Formula & Symmetry & System & Theory & Remark & Volume [Å3/atom] & experimental value \\
\hline
RuLaBa$_{2}$O$_{6}$ & P$\bar{1}$, #2 & - & r2SCAN+rVV10 & not the ground state & 15.5 & volume = 15.59 Å³/atom (diffraction) \\
CdZn$_3$Te$_3$Se & Pmm2 & - & Stillinger-Weber (force field) & - & 28.2 & - \\
Hf2PbC & P63/mmc & +1.5% biaxial strain in the (0001) plane & r2SCAN+SOC & - & 18.2 & - \\
intermetallic Na$_5$Al$_2$ & R$\bar{3}$m & - & hybrid DFT (HSE06) & - & 27.0 & - \\
lanthanum indate & P6$_3$/mmc & ε_[11$\bar{2}$0] = -3%, uniaxial & DFT (LDA) & - & 15.0 & unstrained LaInO3 (Pnma): volume = 13.97 Å³/atom (295 K, diffraction) \\
chromium gallium sulfide CrGa$_2$S$_4$ & P$\bar{3}$m1 & -0.75% (0001) biaxial strain & r2SCAN+rVV10 & - & 20.0 & - \\
Ga3AlNSbAs2 & Pm & - & PET-MAD-S 1.6 (machine-learned potential) & - & 20.6 & - \\
intermetallic VIr & Pm$\bar{3}$m & - & HISS & - & 14.4 & VIr (P4/mmm): volume = 13.79 Å³/atom (diffraction) \\
cadmium platinum phosphide CdPt$_5$P & P4/mmm & - & vdW-DF-C09 & - & 15.6 & - \\
Ge$_5$S$_4$Te & I$\bar{4}$m2 & - & HISS & doubtful: it relaxed to a cell whose proportions differ from the given one's by over 8% & 23.2 & - \\
WGeSi & I4mm & - & DFT (LDA) & - & 13.9 & - \\
RbSnS2F & P21/m & - & PET-MAD-S 1.6 (machine-learned potential) & - & 24.2 & - \\